Crystal; Symmetry; Case; Functional; Result; experimental value
Ni8PtCa3; R-3m, rhombohedral; Sr on the Ca site (20-fold site), 1-in-9 replacement; r²SCAN; "lattice parameter a 4.989 Å; c 24.66 Å; doped-site bond distance d_avg, averaged over the 20 nearest neighbours 3.123 Å; relative change in volume per atom 0.855 %"; -
Pd4RuTi3; P4/mmm, tetragonal; -; r²SCAN; "lattice parameter a 3.181 Å; c 11.88 Å"; -
rhombohedral Cr2Se3; R-3; -; r²SCAN; "lattice parameter a 6.334 Å; c 17.66 Å"; a = 6.25, c = 17.28 Å (diffraction)
V2TiTa3C6; P3m1, trigonal; B on the C site (site 2 of 6), 1-in-24 replacement; r²SCAN; "lattice parameter a 3.086 Å; c 14.99 Å; doped-site bond distance d_avg, averaged over the 6 nearest neighbours 2.218 Å; relative change in volume per atom 0.470 %"; -
Rh3IrCa2; R-3m, rhombohedral; -; r²SCAN; "lattice parameter a 5.344 Å; c 12.89 Å; density 9.082 g/cm^3; ⟨dNN⟩ 2.792 Å; mean nearest-neighbour (NN) distance of calcium for a coordination number of 16 3.152 Å"; -
Bi2SiO5; Cmc21; Sb substituting for Si, 1 in 4; HSE06; "lattice parameter a 15.36 Å; b-axis lattice constant 5.548 Å; c 5.678 Å; doped-site bond distance d_avg, averaged over the 4 nearest neighbours 1.957 Å; relative change in volume per atom 7.420 %"; -
ZnRuLa; P-62m, hexagonal; -; r²SCAN; "lattice parameter a 7.015 Å; c 4.227 Å; density 8.443 g/cm^3; ⟨dNN⟩ 2.773 Å; closest atom–atom distance 2.659 Å"; -
CoPd3Ni3; Imm2; -; PBEsol; "lattice parameter a 2.627 Å; b-axis lattice constant 3.548 Å; c 18.55 Å; density 10.65 g/cm^3; ⟨dNN⟩ 2.487 Å; mean nearest-neighbour (NN) distance of palladium for a coordination number of 12 2.636 Å"; -
Ruddlesden-Popper Ba2ZrO4; I4/mmm; Sr substituting for Zr, 1 in 5; r²SCAN; "lattice parameter a 4.299 Å; c 13.35 Å; doped-site bond distance d_avg, averaged over the 6 nearest neighbours 2.348 Å; relative change in volume per atom 4.028 %"; -
RhPt5In2; Pbam; -; r²SCAN; "lattice parameter a 5.670 Å; b-axis lattice constant 11.35 Å; c 3.977 Å"; -
Zn6Zr5Y; Immm, orthorhombic; -; r²SCAN; "lattice parameter a 4.749 Å; b-axis lattice constant 6.718 Å; c 14.25 Å; density 6.848 g/cm^3; ⟨dNN⟩ 2.871 Å; closest atom–atom distance 2.859 Å"; -
zinc-blende ZnS; F-43m, cubic; Be on the Zn site, 1-in-16 replacement; r²SCAN; "lattice parameter a 5.354 Å; doped-site bond distance d_avg, averaged over the 4 nearest neighbours 2.151 Å; relative change in volume per atom -1.698 %"; -
IrHf6Sb2; P31m, trigonal; Bi on the Sb site, 1-in-6 replacement; r²SCAN; "lattice parameter a 7.799 Å; c 3.623 Å; doped-site bond distance d_avg, averaged over the 9 nearest neighbours 3.025 Å; relative change in volume per atom 0.620 %"; -
ZrMn6AlSn5; P-6m2; -; r²SCAN; "lattice parameter a 5.537 Å; c 9.023 Å; density 7.219 g/cm^3; ⟨dNN⟩ 2.758 Å; mean nearest-neighbour (NN) distance of tin for a coordination number of 6 2.832 Å"; -
InSb; P3m1, trigonal; -; r²SCAN; "lattice parameter a 4.623 Å; c 7.611 Å"; -
Cu; -; -; r²SCAN; lattice parameter a 3.579 Å; a = 3.62 Å (fcc, 300 K)
HfTaSe3Te; P3m1; As substituting for Te, 1 in 4; r2SCAN+D3(BJ); "lattice parameter a 3.660 Å; c 12.68 Å; doped-site bond distance d_avg, averaged over the 3 nearest neighbours 2.572 Å; relative change in volume per atom -1.188 %"; -
SnZnAsSb; Cc, monoclinic; -; HSE06; "lattice parameter a 8.640 Å; b-axis lattice constant 8.638 Å; c 7.460 Å; density 5.556 g/cm^3; ⟨dNN⟩ 2.567 Å; cell angle beta (conventional cell) 125.1 degrees"; -
Al4Mo; Cm, monoclinic; Bi on the Al site (site 1 of 7), 8.33% Bi substitution; r²SCAN; "lattice parameter a 5.339 Å; b-axis lattice constant 17.95 Å; c 5.269 Å; doped-site bond distance d_avg, averaged over the 13 nearest neighbours 3.013 Å; relative change in volume per atom 4.446 %"; -
B1 TiC; -; Nb on the Ti site, 1-in-27 replacement; r²SCAN; "lattice parameter a 4.334 Å; doped-site bond distance d_avg, averaged over the 6 nearest neighbours 2.187 Å; relative change in volume per atom 0.454 %"; -
LiRbTeCl6; P312, trigonal; -; r²SCAN; "lattice parameter a 6.645 Å; c 7.358 Å"; -
MoSTe; P-6m2, hexagonal; P on the S site, 1-in-8 replacement; r2SCAN+rVV10; "lattice parameter a 3.349 Å; c 13.17 Å; doped-site bond distance d_avg, averaged over the 3 nearest neighbours 2.453 Å; relative change in volume per atom -1.040 %"; -
CrB-type NiB; -; F on the B site, 1-in-12 replacement; r²SCAN; "lattice parameter a 2.903 Å; b-axis lattice constant 7.504 Å; c 2.988 Å; doped-site bond distance d_avg, averaged over the 2 nearest neighbours 2.068 Å; relative change in volume per atom 3.046 %"; -
MoNb7; P4/mmm, tetragonal; -; r²SCAN; "lattice parameter a 3.273 Å; c 13.19 Å"; -